Simulation summary

RbGd2Ag3Te5 (Cmcm, no. 63) | r2SCAN+rVV10 | volume: 30.4 Å³/atom; vs experiment: volume = 30.57 Å³/atom (293 K, diffraction)
Na3Pa2ZrTe6 (C2/m, no. 12) | r2SCAN+rVV10 | volume: 30.2 Å³/atom
Sr2CuO2ICl (I4mm, no. 107) | r2SCAN+rVV10 | calculated band gap: 0.57 eV
ScNiRhPd (Pmmm, no. 47) | r²SCAN | interband ε2 (0.5 eV): 26 | interband ε2 (0.75 eV): 41 | interband ε2 (1 eV): 36 | interband ε2 (1.25 eV): 21 | interband ε2 (1.5 eV): 21 | interband ε2 (2 eV): 21
Sr2Pt2Bi (C2/c) | r2SCAN+rVV10 | permittivity at 633 nm (ε1): 6.2 | permittivity at 633 nm (ε2): 17
Y2Ni4CuP3 (P-4m2, no. 115) | r²SCAN | states at the Fermi level per eV per atom of its element (Y 4d): 0.52 | states at the Fermi level per eV per atom of its element (Ni 3d): 0.51 | states at the Fermi level per eV per atom of its element (Cu 3d): 0.13 | states at the Fermi level per eV per atom of its element (P 3p): 0.27
Zr2GeN (P63/mmc, no. 194) | r²SCAN | absorption of a small sphere in water (400 to 700 nm): 15 μm²/μm³ | absorption of a small sphere in water (700 to 1350 nm): 5.8 μm²/μm³
LaPd2Si (Cmcm) | r²SCAN | mean Bader charge (La): 1.59 e | mean Bader charge (Pd): -0.93 e | mean Bader charge (Si): 0.27 e
Ga2TeSe2 (Cc) | r2SCAN+rVV10 | field gradient Vzz (Te): -23.7 ×10²¹ V/m² | field gradient's asymmetry (Te): 0.41
Sr3Fe2O4Cl2 (I4/mmm, no. 139) | r2SCAN+U | distance to the next valence band of its spin: 0.00 eV
ZnNi2O4 (I41/a) | r2SCAN+U | elastic constant (C11): 288 GPa | elastic constant (C12): 113 GPa | elastic constant (C13): 165 GPa | elastic constant (C33): 249 GPa | elastic constant (C44): 97.3 GPa | elastic constant (C66): 49.1 GPa
Ti2SbS (R3m, no. 160) | r²SCAN | calculated band gap with spin-orbit coupling: 0.00 eV
V14WMo (Cmmm, no. 65) | r²SCAN | mean Bader charge (V): 0.16 e | mean Bader charge (W): -1.31 e | mean Bader charge (Mo): -0.93 e
Ca2Au3Si (Cm, no. 8) | r²SCAN | nearest neighbours (Au–Si): 2.48 Å | nearest neighbours (Ca–Au): 3.05 Å
Y5Ir2Bi (I4/mcm, no. 140) | r²SCAN | formation energy: -0.84 eV/atom
KCuPuBr6 (C2/c) | r2SCAN+U+rVV10 | mean Bader basin volume (K): 21.9 Å³ | mean Bader basin volume (Cu): 13.0 Å³ | mean Bader basin volume (Pu): 19.8 Å³ | mean Bader basin volume (Br): 39.3 Å³
UCo6Ge6 (P6/mmm) | r²SCAN | site moments (U): 1.86 μB | site moments (Co): 0.09 μB
Nb2Cr4Al3C3 (C2/c) | r²SCAN | formation energy: -0.32 eV/atom
C10H12O3 (P-1, no. 2) | r2SCAN+rVV10 | calculated band gap: 3.72 eV
SrRuO4Cl (P-1) | r2SCAN shifted to the HSE06 gap | refractive index at long wavelengths: 2.07 | electronic permittivity: 4.28 | refractive index at 589 nm: 1.91 | birefringence at long wavelengths: 0.163 | birefringence at 589 nm: 0.471 | onset of direct absorption at 1 per μm: 1.64 eV
Ba2PtGa (R3m, no. 160) | r2SCAN+rVV10 | interband ε2 (3 eV): 3.6 | interband ε2 (5 eV): 3.9
C9H6O8Pb2 (P-1, no. 2) | r2SCAN+rVV10 | electron mass (at 16° from [1−11]): 2.5 m_e | electron mass (at 23° from [110]): 3.9 m_e | electron mass (at 5° from [1−1−1]): 10 m_e
GdTeI (Pmmn) | r2SCAN+rVV10 | nearest neighbours (Gd–I): 3.06 Å | nearest neighbours (Gd–Te): 3.08 Å
CrFe5Pt6 (Cmmm, no. 65) | r²SCAN | electrons per atom (filled shells, Cr 3d): 4.9 | band centre from the Fermi level (filled shells, Cr 3d): -2.46 eV | electrons per atom (filled shells, Fe 3d): 6.5 | band centre from the Fermi level (filled shells, Fe 3d): -3.38 eV | electrons per atom (filled shells, Pt 5d): 9.0 | band centre from the Fermi level (filled shells, Pt 5d): -3.90 eV
PdAu4Zn3 (I4/mmm, no. 139) | r²SCAN | field gradient Vzz (Pd): -4.70 ×10²¹ V/m² | field gradient's asymmetry (Pd): 0.00 | quadrupole coupling size (Pd): 75.1 MHz | highest NQR line (Pd): 22.5 MHz
C16H10N4 (P-1) | r2SCAN+rVV10 | formation energy: 0.00 eV/atom
SrIr6In6 (Immm) | r²SCAN | nearest neighbours (Ir–In): 2.74 Å | nearest neighbours (In–In): 2.88 Å | nearest neighbours (Sr–In): 3.05 Å
La5Zn2Sn5 (C2/m, no. 12) | r²SCAN | formation energy: -0.78 eV/atom
CaFe2Cl6 (C2/m, no. 12) | r2SCAN+U+rVV10 | mean Bader basin volume (Ca): 12.8 Å³ | mean Bader basin volume (Fe): 11.0 Å³ | mean Bader basin volume (Cl): 29.5 Å³
Sr2Pt4SnGe3 (P-4m2, no. 115) | r²SCAN | nearest neighbours (Pt–Ge): 2.50 Å | nearest neighbours (Pt–Sn): 2.64 Å | nearest neighbours (Sr–Pt): 3.36 Å
Rb4OSe (Fddd, no. 70) | r2SCAN+rVV10 | mean Bader charge (Rb): 0.75 e | mean Bader charge (O): -1.52 e | mean Bader charge (Se): -1.49 e
C20H28N6O6 (P-1, no. 2) | r2SCAN+rVV10 | shear modulus: 7.1 GPa | Young's modulus: 18.4 GPa | Poisson ratio: 0.29 | density: 1.47 g/cm³ | hydrostatic bulk modulus: 13.0 GPa | universal anisotropy index: 4.1